Compound  Symmetry  Case  observed  Theory  Remark  Result
Co$_{3}$Ge$_{2}$  P$\bar{6}$m2  -  -  r2SCAN+rVV10  doubtful: it includes the strain energy of another functional's geometry  E$_{f}$ 0.00 eV atom⁻¹
hcp Cu  -  -  Cu (Fm-3m): volume = 11.81 Å³/atom (diffraction)  SevenNet-l3i5 (machine-learned potential)  -  average volume per atom 11.8 Å³ per atom
Ti3VC2N2  R3m  S substituting for C (next to 3 Ti and 3 V), 25% S  -  revPBE  -  near-Fermi-level density of states (DOS, window half-width ≈ 0.4 eV) 0.461 states/eV per atom
HfTa2C3  P-3m1  (10-10) surface, 8.3 Å film  -  DFT-PBEsol  -  work function φ 4.54 eV
ordered MoS$_{0.75}$Te$_{1.25}$  Pm  two-dimensional (2D) nanosheet, number of layers: 2  -  PBE+D3(BJ)  doubtful  work function φ 4.34 eV
ordered Ge$_{0.3}$Si$_{0.7}$  Cm  $\mathrm{Bi_{Ge}}$ (site 1 of 3), 1 out of 9  -  DFT (LDA)  doubtful: it includes the strain energy of another functional's geometry  substitution energy E$_{sub}$ 1.47 eV
B2 HfRu  Pm-3m  (110) surface, 9.1 Å film  -  DFT-PBEsol  -  work function φ 4.49 eV
ordered W$_{0.5}$Mo$_{0.5}$S$_{2}$  Pmmn  two-dimensional (2D) nanosheet, number of layers: 3  bulk W0.5Mo0.5S2 (alloy, 2H, P63/mmc): smallest direct gap = 1.94 eV (80 K, reflectance spectroscopy)  HSEsol  -  calculated lowest direct band-gap energy E$_{dir}$ 2.170 eV